| Compound | Symmetry | experiment | Method | Bulk modulus B [GPa] |
|---|---|---|---|---|
| rock-salt BiLa | - | bulk modulus 52 GPa (rock salt (B1), powder, high-pressure synchrotron XRD) | PBE | 47 |
| Pb | Fm-3m | bulk modulus 41 GPa | PBE | 40 |